DFT results

Al2Hf5N3 [R-3m], -1% axial strain in the [11-20] direction
functional: HSE06
theoretical band-gap energy: 0.00 eV

Co2Mn [Fd-3m], keeping the TiCo2 lattice
functional: PBEsol+DMFT
largest paramagnetic-state d-shell local moment at long times: 3.646 μ_B
instantaneous d-shell moment (maximum over sites): 3.788 μ_B

Fe12Si5 [R32]
functional: LAK
remark: doubtful: it includes the strain energy of another functional's geometry
ΔE_f: -0.02 eV/atom

lithium niobite (LiNbO2) [P63/mmc]
functional: r2SCAN
V/N: 9.5 Å^3/atom
measured: volume = 9.66 Å³/atom (diffraction)

TaMo2W3Al2 [C2], -1.5% biaxial strain in the (001) plane, other dimensions held
functional: EAM (force field)
E(ε) − E(0): 14.06 meV atom⁻¹
direction-averaged in-plane stress σ_ip (positive for tension): -9.131 GPa

CrAs2 [Pnnm]
functional: rSCAN
remark: not the ground state
total magnetic moment per atom: 0.96 μ_B/atom

CoPtFe3Mn3 [P4mm]
functional: PBEsol
remark: doubtful
V/N: 11.1 Å^3/atom

YInTe2 [Cccm]
functional: r2SCAN
electronic density of states near the Fermi level (within about 0.2 eV): 0.368 states/eV per atom

SnAuNi2 [Amm2]
functional: HSE06
electronic density of states near the Fermi level (within about 0.2 eV): 0.344 states/eV per atom

Cu3AsSe4 [P-43m]
functional: r2SCAN
lattice parameter a: 5.559 Å
density ρ: 5.621 g cm⁻³
average distance from each atom to its closest neighbor: 2.395 Å
measured: Cu3AsSe4 (sphalerite): density = 5.61 g/cm³ (experimental)

Ag6Co [R-3m]
functional: OFR2
total magnetic moment per atom: 0.24 μ_B/atom

GeTiO3 [P4mm], pressurized to 16 GPa
functional: HSEsol
theoretical direct gap E_g,dir: 3.416 eV
harmonic mean of the directional hole effective masses: 0.499 m_e

gamma-TeO2 [P212121], -1% uniaxial strain along [001]
functional: PET-MAD-S 1.6 (machine-learned potential)
E(ε) − E(0): 0.229 meV atom⁻¹
uniaxial tensile stress (negative in compression): -0.469 GPa

AlGa2P3 [P3m1]
functional: PBEsol
V/N: 20.2 Å^3/atom

Ag3Mn2 [I4/mmm]
functional: MACE-MPA-0 (machine-learned potential)
remark: not the ground state
Hill shear modulus: 22.07 GPa
modulus of elasticity (Hill average): 61.24 GPa
c11: 95.72 GPa
c12: 94.78 GPa
c13: 82.01 GPa
c33: 108.9 GPa

Al3O [P6322]
functional: SCAN
electronic density of states near the Fermi level (within about 0.2 eV): 0.279 states/eV per atom

Mg2FePN4 [Fmm2]
functional: MACE-MPA-0 (machine-learned potential)
ΔE_f: -0.58 eV/atom

Al2B2P3As [P3m1]
functional: HISS+SOC
theoretical band-gap energy: 0.99 eV

Pd5Mn [Amm2]
functional: MACE-MPA-0 (machine-learned potential)
Hill shear modulus: 43.49 GPa
modulus of elasticity (Hill average): 118.5 GPa
Voigt-Reuss-Hill Poisson ratio ν_VRH: 0.362
longitudinal wave velocity of the polycrystalline aggregate: 4.386 km/s
transverse sound velocity v_t of the polycrystalline aggregate: 2.037 km/s
Debye temperature Θ_D from the average sound velocity: 273.9 K

Ga4Si3GeO14 [R-3m]
functional: MACE-MPA-0 (machine-learned potential)
Hill shear modulus: 113.2 GPa
modulus of elasticity (Hill average): 289.8 GPa
c11: 430.7 GPa
c12: 208.9 GPa
c13: 135.8 GPa
c33: 252.4 GPa

ordered Zn0.75Hg0.25Se [Fmm2], Amm2 ordered phase
functional: PBEsol+D3(BJ)
effective mass of electrons: 0.06 m_e

D019 Fe3Ga [P63/mmc], -1% biaxial strain in the (0001) plane
functional: CHGNet 0.3.0 (machine-learned potential)
E(ε) − E(0): 1.417 meV atom⁻¹
direction-averaged in-plane stress σ_ip (positive for tension): -1.923 GPa

Sr2CoZnO2Se2 [P3m1]
functional: LDA
maximum local spin moment: 2.214 μ_B

delta-Al3Pd2, [0001]–[11-20] shear strain: +1.12%
functional: EAM (force field)
E(ε) − E(0): -0.101 meV atom⁻¹
shear stress τ: -0.160 GPa

SnGe8Si3 [P3m1]
functional: PET-MAD-S 1.6 (machine-learned potential)
minimum optical phonon frequency ω_min at the Γ point (imaginary modes negative): 38.09 cm-1

Pb2CdBr6 [P-31m], -0.5% uniaxial strain along [11-20]
functional: r2SCAN+rVV10
c lattice constant: 6.350 Å
density ρ: 5.565 g cm⁻³
average distance from each atom to its closest neighbor: 2.857 Å
min. Br–1NN distance: 2.805 Å
distance from Br to its farthest first-shell neighbor: 3.037 Å
strain averaged over the two transverse directions: 0.172 %

ordered CsBa0.5Sr0.5TeF [P4mm]
functional: SCAN0
theoretical band-gap energy: 2.70 eV

ordered Cs0.5Li0.5Ag2Bi [P3m1]
functional: MACE-MPA-0 (machine-learned potential)
remark: without LO-TO splitting
ω_max(Γ): 232 cm-1

NdNiBi [F-43m]
functional: HSE06
electronic density of states near the Fermi level (within about 0.2 eV): 1.633 states/eV per atom
spin polarization around the Fermi energy: 88.18 %
maximum local spin moment: 3.325 μ_B

ordered Mn3Si1.5Ge0.5 [R3m], pressurized to 12 GPa
functional: r2SCAN
electronic density of states near the Fermi level (within about 0.2 eV): 0.600 states/eV per atom
spin polarization around the Fermi energy: 6.89 %
maximum local spin moment: 1.659 μ_B

VTi2ZrC4 [C2/m], -1.2% equibiaxial strain in (001)
functional: GFN1-xTB (tight binding)
E(ε) − E(0): 4.233 meV atom⁻¹
direction-averaged in-plane stress σ_ip (positive for tension): -6.247 GPa

HgPbCs2Cl6 [Fm-3m], -3.6% axial strain in the [111] direction
functional: HSE06
theoretical direct gap E_g,dir: 3.165 eV
harmonic mean of the directional hole effective masses: 0.469 m_e
E(ε) − E(0): 3.222 meV atom⁻¹
uniaxial tensile stress (negative in compression): -0.788 GPa